When Ru3Al2Si (space group No. 123) (on the lattice of Co3Al2Si) is calculated with GGA-PBEsol, the electronic density of states near the Fermi level (within about 0.2 eV) is 0.473 states/eV per atom.
We ran r²SCAN+D3(BJ) on Ta2O5 (space group No. 65) (+4.5% shear strain between [001] and [100]) and found that its strain energy per atom is 5.846 meV atom⁻¹ and its shear component of the stress tensor is 3.035 GPa.
When SrCoSi6 (space group No. 123) is calculated with GGA-PBEsol, the formation energy from the elements is -0.27 eV atom⁻¹.
We ran GGA-PBEsol on BaWSe4 (space group No. 141) (+2% biaxial strain in the (001) plane) and found that its calculated bandgap is 0.99 eV.
We ran r²SCANh on ordered Ga0.625In0.375P (space group No. 156) and found that its calculated bandgap is 1.58 eV.
When CaCo2SiSb (space group I4mm) is calculated with r2SCAN meta-GGA, the softest optical mode frequency at q = 0 (negative if unstable) is 154.3 cm⁻¹.
When ordered In0.5Ga0.25Al0.25Sb (space group No. 121) is calculated with GGA-PBEsol, the B_0 is 47 GPa.
We ran r2SCAN meta-GGA on SrPd2P2 (space group No. 139) and found that its ρ × λ parallel to the c axis is 10.06 10⁻¹⁶ Ω m².
When CsHgInBr6 (space group P312) is calculated with MS-B86bl, the average volume per atom is 43.4 A^3/atom.
When Ti3Pt (space group No. 223) is calculated with BLYP, the average volume per atom is 16.7 A^3/atom. As measured, it has a volume of 15.91 Å³/atom (diffraction).
When CoSi (space group No. 194) is calculated with r2SCAN meta-GGA, the electronic density of states near the Fermi level (within about 0.2 eV) is 0.485 states/eV per atom, the Fermi velocity averaged over the Fermi surface is 5.630 10⁵ m/s and the energy difference ΔE with respect to the P213 phase is 275.5 meV atom⁻¹.
We ran r²SCAN+rVV10 on TaRu3Co2 (space group No. 187) and found that its average volume per atom is 13.4 A^3/atom.
When ordered Sr0.5Ca0.5ZrO3 (space group No. 44) is calculated with GGA-PBEsol, the mean electronic dielectric constant ε_∞ is 4.664 and the long-wavelength index of refraction (isotropic average) is 2.160.
We ran DFT-LDA on Co2Si (space group Fm-3m) (remark: doubtful) and found that its magnetization M is 0.00 μB/atom.
When ordered HgSe0.5Te0.5 (space group No. 156) is calculated with r²SCAN+SOC, the formation energy from the elements is -0.24 eV atom⁻¹.
When PdTe2 (space group No. 164) (+2% uniaxial strain along [11-20]) is calculated with GGA-PBEsol, the average volume per atom is 24.0 A^3/atom. As measured, unstrained PdTe2 (P-3m1) has a volume of 23.90 Å³/atom (113 K, diffraction).
We ran GGA-PBEsol on ordered HgSn0.5Ge0.5As2 (space group No. 82) (on the lattice of Cd2SnGeAs4) and found that its calculated bandgap is 0.00 eV.
When CsTbS2 (space group No. 194) is calculated with DFT-LDA, the maximum atom-resolved spin moment is 6.163 μB.
We ran GGA-PBEsol on Nb4CN3 (space group No. 10) and found that its softest optical mode frequency at q = 0 (negative if unstable) is 170.6 cm⁻¹, its λ is 0.335 and its electron mean free path at 300 K is 8.421 nm.
When CdZn3O4 (space group R3m) is calculated with PET-MAD-S 1.6 (machine-learned potential), the Hill-averaged shear modulus G_H is 30.80 GPa, the E_Hill is 85.77 GPa, the elastic stiffness c11 is 184.0 GPa, the elastic stiffness c12 is 103.7 GPa, the elastic stiffness c13 is 97.19 GPa and the elastic stiffness c33 is 237.7 GPa.
We ran GGA-PBEsol on CsInSe2 (space group No. 15) and found that its calculated smallest direct gap is 1.962 eV.
We ran HSE06 hybrid DFT on FeAuBi3 (space group No. 11) and found that its calculated bandgap is 0.00 eV.
When K2InH5 (space group P4/mmm) is calculated with evGW@r²SCAN, the calculated smallest direct gap is 4.281 eV.
We ran r2SCAN meta-GGA on NaAlH4 (space group No. 63) (on the lattice of NaGaH4) and found that its mean NN distance is 1.728 Å and its average distance from the Al site to its 4 nearest neighbors is 1.621 Å.